compound  space group  system  functional  remark  result  expt.
marcasite-type FeSe2  Pnnm  -  PBE0  doubtful  computed width of the largest electronic gap close to E_F 2.439 eV; computed ε(lowest unoccupied) − ε(highest occupied) 2.439 eV  band gap = 0.9 eV
ZnSnO3 (zinc tin trioxide)  R32  neutral missing Zn atom, 40-atom supercell  HSE06  -  computed width of the largest electronic gap close to E_F 1.868 eV; computed ε(lowest unoccupied) − ε(highest occupied) 0.558 eV; net μ_spin per cell 2 μB; largest on-site spin moment 0.300 μB  undoped ZnSnO3 (R-3): optical gap = 3.7 eV (at an unstated temperature, by optical absorption)
indium gallium aluminum phosphide InGa2AlP4  P-4m2  -  r²SCAN  -  computed width of the largest electronic gap close to E_F 1.737 eV; computed ε(lowest unoccupied) − ε(highest occupied) 1.737 eV  -
half-Heusler LuNiSb  F-43m  Zr substituting for Lu, 1 in 8  optB88-vdW  -  computed width of the largest electronic gap close to E_F 0.414 eV; computed ε(lowest unoccupied) − ε(highest occupied) 0.000 eV  -
magnesium zinc oxide Mg3Zn5O8  Cm  -  HSE06  -  computed width of the largest electronic gap close to E_F 3.313 eV; computed ε(lowest unoccupied) − ε(highest occupied) 3.313 eV  -
rock-salt PbTe  Fm-3m  -  HSE06@PBE  -  computed width of the largest electronic gap close to E_F 0.988 eV; computed ε(lowest unoccupied) − ε(highest occupied) 0.988 eV  band gap = 0.3 eV (rock-salt)
Zr3Si3N8  R3  -  PBEsol0  -  computed width of the largest electronic gap close to E_F 4.343 eV; computed ε(lowest unoccupied) − ε(highest occupied) 4.343 eV  -
indium gallium nitride InGa3N4  P3m1  neutral missing N atom (site 2 of 4), 32-atom supercell  r²SCAN  -  computed width of the largest electronic gap close to E_F 1.347 eV; computed ε(lowest unoccupied) − ε(highest occupied) 0.000 eV  In0.25Ga0.75N (alloy, wurtzite, P63mc): band gap = 2.71 eV (film, spectroscopic ellipsometry)